First-principles data

Rb2CeCl4F2 (space group C2/m) by r²SCAN+rVV10 => average volume per atom 26.2 Å³ per atom
U2C2S (space group C2/c, No. 15) by DFT-r2SCAN => average volume per atom 17.1 Å³ per atom
SrMgZnSn2 (space group I-4m2, No. 119) by DFT-r2SCAN => average volume per atom 26.4 Å³ per atom
Pd12Cu6Al (space group R-3) by DFT-r2SCAN => average volume per atom 13.8 Å³ per atom
Zr4GeC3 (space group P63/mmc, No. 194) by DFT-r2SCAN => average volume per atom 14.8 Å³ per atom
Au4Ga3 (space group I4/mmm, No. 139) by DFT-r2SCAN => average volume per atom 17.4 Å³ per atom
HgIn2UI6 (space group P1, No. 1) by r²SCAN+U => average volume per atom 45.3 Å³ per atom
Y3CoGa3Sn2 (space group P-62m, No. 189) by DFT-r2SCAN => average volume per atom 21.5 Å³ per atom
Ti4AlBi2 (space group I4/mcm) by DFT-r2SCAN => average volume per atom 20.4 Å³ per atom
Nb8Ni2PdSb4 (space group I-42m, No. 121) by DFT-r2SCAN => average volume per atom 18.1 Å³ per atom
K3ScCl6 (space group P21/c) by r²SCAN+rVV10 => average volume per atom 27.3 Å³ per atom
ZrRuGa (space group P-62m, No. 189) by DFT-r2SCAN => average volume per atom 16.5 Å³ per atom
C12H10Cl2CuN2O5 (space group P-1) by r²SCAN+rVV10 => average volume per atom 10.2 Å³ per atom
YCo2AlC (space group Cmcm, No. 63) by DFT-r2SCAN => average volume per atom 13.6 Å³ per atom
FeMoCl6 (space group P-31c, No. 163) by r²SCAN+U+rVV10 => average volume per atom 23.8 Å³ per atom
Hf2TaNi9 (space group P4/mmm, No. 123) by DFT-r2SCAN => average volume per atom 12.5 Å³ per atom
CoSO4·4H2O (space group P21/c) by r²SCAN+U+rVV10 => average volume per atom 8.5 Å³ per atom [experiment: volume = 8.87 Å³/atom (diffraction)]
BiInS (space group Pnma, No. 62) by r²SCAN+rVV10 => average volume per atom 28.8 Å³ per atom
Mg5Pt6Zn (space group Immm, No. 71) by DFT-r2SCAN => average volume per atom 15.2 Å³ per atom
Pd4Pt (space group R-3m, No. 166) by DFT-r2SCAN => average volume per atom 15.0 Å³ per atom
TiPt2Zn2 (space group C2/m) by DFT-r2SCAN => average volume per atom 14.7 Å³ per atom
Y2Zn16In (space group R3m, No. 160) by DFT-r2SCAN => average volume per atom 15.9 Å³ per atom
Cs6AuBr2Cl3 (space group C2/m, No. 12) by r²SCAN+rVV10 => average volume per atom 43.9 Å³ per atom
Ruddlesden–Popper GTOS by DFT-r2SCAN => average volume per atom 15.1 Å³ per atom